TPSS gives tetragonal FeCo3PtNi3 (space group P-4m2) a D(E) averaged from about 0.2 eV below to about 0.2 eV above E_F of 1.043 states/eV per atom, a degree of spin polarisation around E_F of -64.12 % and a maximum local spin moment of 2.687 μ_B.
WC predicts that tetragonal V2Ir3Cu3 (space group P-4m2) (pressurized to 15 GPa) has a D(E) averaged from about 0.2 eV below to about 0.2 eV above E_F of 0.940 states/eV per atom.
r²SCAN gives fcc cobalt metal a D(E) averaged from about 0.2 eV below to about 0.2 eV above E_F of 0.657 states/eV per atom, a mean carrier speed at the Fermi energy of 5.505 10⁵ m/s, a degree of spin polarisation around E_F of -62.06 % and a maximum local spin moment of 1.984 μ_B. As measured, Co (cubic close-packed (fcc), nanocrystalline, Fm-3m) has an ordered moment of 1.8 μB (film, 21.6 nm, for Co, 300 K, SQUID magnetometry).
PBE+D3(BJ) gives monoclinic BiSb3Te6 (space group Cm) (+3% biaxial strain in (100), no Poisson relaxation) (remark: doubtful) a D(E) averaged from about 0.2 eV below to about 0.2 eV above E_F of 0.059 states/eV per atom.
LDA predicts that cubic BaSrRu2O6 (space group Fm-3m) (-1.5% biaxial strain in (111), no Poisson relaxation) has a D(E) averaged from about 0.2 eV below to about 0.2 eV above E_F of 0.788 states/eV per atom, a degree of spin polarisation around E_F of 6.02 % and a maximum local spin moment of 0.623 μ_B.
AM05 gives TaGeSi (space group Fdd2) (+1.5% uniaxial strain along [100]) a D(E) averaged from about 0.2 eV below to about 0.2 eV above E_F of 0.303 states/eV per atom.
PBEsol predicts that rock-salt InSb (space group Fm-3m) (+0.5% biaxial strain in the (001) plane) has a D(E) averaged from about 0.2 eV below to about 0.2 eV above E_F of 0.624 states/eV per atom, a mean carrier speed at the Fermi energy of 10.12 10⁵ m/s, a total energy per atom referenced to zero strain of 0.548 meV atom⁻¹ and a mean in-plane stress (negative in compression) of 0.621 GPa.
PBE predicts that tetragonal MoGeSi (space group I4mm) (-1.5% [001] uniaxial strain) (remark: doubtful) has a D(E) averaged from about 0.2 eV below to about 0.2 eV above E_F of 0.099 states/eV per atom.
PBEsol predicts that trigonal AuNiPdSn (space group P3m1) (ε_biax = +1.2% in the (11-20) plane) has a D(E) averaged from about 0.2 eV below to about 0.2 eV above E_F of 0.505 states/eV per atom, a mean carrier speed at the Fermi energy of 4.759 10⁵ m/s, a total energy per atom referenced to zero strain of 1.083 meV atom⁻¹ and a mean in-plane stress (negative in compression) of 0.871 GPa.
r²SCAN gives tetragonal Ba2BiNbO6 (space group P4/mmm) (pressurized to 2.5 GPa) a D(E) averaged from about 0.2 eV below to about 0.2 eV above E_F of 0.124 states/eV per atom.
PBE predicts that trigonal InSbNAs (space group P3m1) (remark: doubtful) has a D(E) averaged from about 0.2 eV below to about 0.2 eV above E_F of 0.056 states/eV per atom.
PBEsol gives orthorhombic Ti3CoPd2Ge3 (space group Amm2) (+2% [001] uniaxial strain) a D(E) averaged from about 0.2 eV below to about 0.2 eV above E_F of 0.767 states/eV per atom.
PBEsol gives rhombohedral SiRu (space group R-3m) a D(E) averaged from about 0.2 eV below to about 0.2 eV above E_F of 0.527 states/eV per atom and a mean carrier speed at the Fermi energy of 6.306 10⁵ m/s.
rev-vdW-DF2 gives trigonal PdMoTe4 (space group P-3m1) (pressurized to 2 GPa) a D(E) averaged from about 0.2 eV below to about 0.2 eV above E_F of 0.621 states/eV per atom.
PBE gives tetragonal HfZrC2 (space group P4/mmm) (under uniaxial strain of +1% in the [001] direction, other dimensions fixed) a D(E) averaged from about 0.2 eV below to about 0.2 eV above E_F of 0.141 states/eV per atom, a total energy per atom referenced to zero strain of 1.787 meV atom⁻¹ and a uniaxial tensile stress (negative in compression) of 4.550 GPa.
PBE+D3(BJ) gives tetragonal Ti2CS2 (space group I4/mmm) (pressurized to 4 GPa) (remark: doubtful) a D(E) averaged from about 0.2 eV below to about 0.2 eV above E_F of 0.279 states/eV per atom.
SCAN predicts that tetragonal TiCo2Al (space group P4/mmm) (-2.4% [001] uniaxial strain) has a D(E) averaged from about 0.2 eV below to about 0.2 eV above E_F of 0.643 states/eV per atom and a mean carrier speed at the Fermi energy of 3.177 10⁵ m/s.
MS2 predicts that orthorhombic PtCoNi2B2 (space group Fmm2) has a D(E) averaged from about 0.2 eV below to about 0.2 eV above E_F of 0.591 states/eV per atom, a degree of spin polarisation around E_F of -8.40 % and a maximum local spin moment of 1.333 μ_B.
GFN1-xTB (tight binding) predicts that hexagonal SiGe (space group P63/mmc) has a D(E) averaged from about 0.2 eV below to about 0.2 eV above E_F of 0.495 states/eV per atom, a mean carrier speed at the Fermi energy of 6.307 10⁵ m/s and a total energy with respect to the P3m1 structure of 365.6 meV atom⁻¹.
PBE predicts that cubic CdIn2 (space group Fm-3m) has a D(E) averaged from about 0.2 eV below to about 0.2 eV above E_F of 0.396 states/eV per atom, a G_Hill of 4.82 GPa, a VRH Young's modulus of 13.76 GPa, an elastic modulus C11 of 37.35 GPa, an elastic modulus C12 of 28.74 GPa and an elastic modulus C44 of 5.19 GPa.
PBE gives LaAg2 (space group P6/mmm) a D(E) averaged from about 0.2 eV below to about 0.2 eV above E_F of 0.880 states/eV per atom.
PBEsol predicts that WSi3C4 (space group P3m1) has a D(E) averaged from about 0.2 eV below to about 0.2 eV above E_F of 0.299 states/eV per atom.
PBE predicts that tetragonal IrCo2Ni (space group P4/mmm) (pressurized to 8 GPa) has a D(E) averaged from about 0.2 eV below to about 0.2 eV above E_F of 1.506 states/eV per atom, a mean carrier speed at the Fermi energy of 2.617 10⁵ m/s, a degree of spin polarisation around E_F of -32.47 % and a maximum local spin moment of 1.455 μ_B.
r²SCAN predicts that LaPd2P2 (space group I4/mmm) has a D(E) averaged from about 0.2 eV below to about 0.2 eV above E_F of 0.290 states/eV per atom.